DFT results

When intermetallic Sc4Rh3Pt (space group No. 166) is calculated with DFT (r2SCAN), the reflectance (450 nm) is 28 %, the reflectance (550 nm) is 43 %, the reflectance (633 nm) is 58 % and the reflectance (650 nm) is 59 %.
When cesium yttrium protactinium selenide (Cs2Y2PaSe6) (space group No. 12) is calculated with r2SCAN+rVV10, the electrons per atom (filled shells, Cs 5p) is 6.0, the band centre from the valence band top (filled shells, Cs 5p) is -9.62 eV, the electrons per atom (filled shells, Y 4d) is 1.7, the electrons per atom (filled shells, Pa 6d) is 2.4, the electrons per atom (filled shells, Pa 5f) is 1.8 and the band centre from the valence band top (filled shells, Pa 5f) is -1.04 eV.
We ran DFT (r2SCAN) on HfTi2Al (space group Cmcm) and found that its absorption of a small sphere in water (400 to 700 nm) is 13 μm²/μm³ and its absorption of a small sphere in water (700 to 1350 nm) is 4.9 μm²/μm³.
When cesium thallium mercury telluride (CsTlHgTe2) (space group No. 13) is calculated with r2SCAN+rVV10, the mean Bader charge (Cs) is 0.78 e, the mean Bader charge (Tl) is 0.34 e, the mean Bader charge (Hg) is 0.09 e and the mean Bader charge (Te) is -0.61 e.
When manganese aluminum telluride (MnAl2Te4) (space group No. 82) is calculated with r2SCAN+rVV10, the distance to the next valence band of its spin is 0.04 eV.
We ran DFT (r2SCAN) on intermetallic ScGaSn (space group No. 63) and found that its colour CIELAB (L*) is 82, its colour CIELAB (a*) is 1, its colour CIELAB (b*) is 4 and its colour CIELAB (C*) is 4.
When rubidium silver oxide (RbAgO) (space group No. 139) is calculated with DFT (r2SCAN), the energy above hull is 0.0 meV/atom, the cohesive energy is 3.01 eV/atom and the density is 4.76 g/cm³.
We ran r2SCAN+rVV10 on intermetallic Sr2CaBi2 (space group No. 72) and found that its electron mass (along c) is 0.12 m_e, its electron mass (along a) is 0.13 m_e and its electron mass (along b) is 0.28 m_e.
When intermetallic Hf2Cr3Al (space group No. 166) is calculated with DFT (r2SCAN), the log moment slope with log volume is 1.95 and the hydrostatic bulk modulus is 90.5 GPa.
When Fe10O9F11 (space group P1) is calculated with r2SCAN+U, the mean Bader charge (Fe) is 1.95 e, the mean Bader charge (O) is -1.20 e and the mean Bader charge (F) is -0.79 e.
We ran r2SCAN+rVV10 on sodium thallium chloride (Na6TlCl8) (space group No. 225) and found that its mean Bader basin volume (Na) is 9.1 Å³, its mean Bader basin volume (Tl) is 22.5 Å³ and its mean Bader basin volume (Cl) is 34.0 Å³.
In experiments on In3U (Pm-3m), the band gap is 0 eV (a metal, no gap). When AuCu3-type In3U is calculated with DFT (r2SCAN), the calculated band gap with spin-orbit coupling is 0.00 eV.
We ran r2SCAN shifted to the HSE06 gap on BaSr3Pb2 (space group Pmc21) and found that its refractive index at 589 nm (along a) is 3.18, its refractive index at 589 nm (along b) is 3.71 and its refractive index at 589 nm (along c) is 3.18.
When intermetallic Pt8Zn (space group No. 139) is calculated with DFT (r2SCAN), the permittivity at 633 nm (ε1) is -18 and the permittivity at 633 nm (ε2) is 22.
We ran DFT (r2SCAN) on Nb10Ge6C (space group No. 162) and found that its unscreened plasma energy of free electrons is 3.32 eV, its least unscreened plasma energy over polarisations is 3.24 eV, its lowest plasmon is 20.14 eV, its plasmonic quality −ε1/ε2 at 633 nm is 0.09, its sunlight absorbed by an opaque piece is 42 % and its daylight through a 10 nm film is 23 %.
We ran DFT (r2SCAN) on Ca2MgPd3Al4 (space group P-4m2) and found that its permittivity at 633 nm (ε1) is -15 and its permittivity at 633 nm (ε2) is 7.2.
When lanthanum zinc chloride (LaZnCl5) (space group No. 15) is calculated with r2SCAN+rVV10, the electron mass (at 4° from a) is 38 m_e.
We ran DFT (r2SCAN) on intermetallic Pt3CuAu2 (space group No. 164) and found that its unscreened plasma energy of free electrons is 6.89 eV, its least unscreened plasma energy over polarisations is 5.78 eV, its plasmonic quality −ε1/ε2 at 633 nm is 0.65, its sunlight absorbed by an opaque piece is 29 %, its daylight through a 10 nm film is 24 % and its width of hyperbolic range is 0.00 eV.
We ran DFT (r2SCAN) on intermetallic HfPt4Cu3 (space group No. 139) and found that its colour CIELAB (L*) is 79, its colour CIELAB (a*) is 1, its colour CIELAB (b*) is -5 and its colour CIELAB (C*) is 5.
We ran DFT (r2SCAN) on La2Ni4SbAs3 (space group P-4m2) and found that its states at Fermi level with spin-orbit coupling is 0.44 per eV per atom.
When cesium rubidium magnesium bromide (Cs2RbMgBr5) (space group No. 71) is calculated with r2SCAN+SOC, the valence spin splitting is 0.00 meV, the valence spin splitting coefficient α is 0.00 eV Å, the conduction spin splitting is 0.00 meV and the conduction spin splitting coefficient α is 0.00 eV Å.
When zirconium nitride (Zr3N2) (space group No. 164) is calculated with DFT (r2SCAN), the mean Bader basin volume (Zr) is 15.8 Å³ and the mean Bader basin volume (N) is 12.5 Å³.
We ran DFT (r2SCAN) on intermetallic BaAg10Ga2 (space group No. 69) and found that its formation energy is -0.09 eV per atom.
When C18H14N2O (space group No. 15) is calculated with r2SCAN+rVV10 shifted to the HSE06 gap, the refractive index at 589 nm (at 20° from c) is 1.62, the refractive index at 589 nm (along b) is 2.10 and the refractive index at 589 nm (at 26° from a) is 2.93.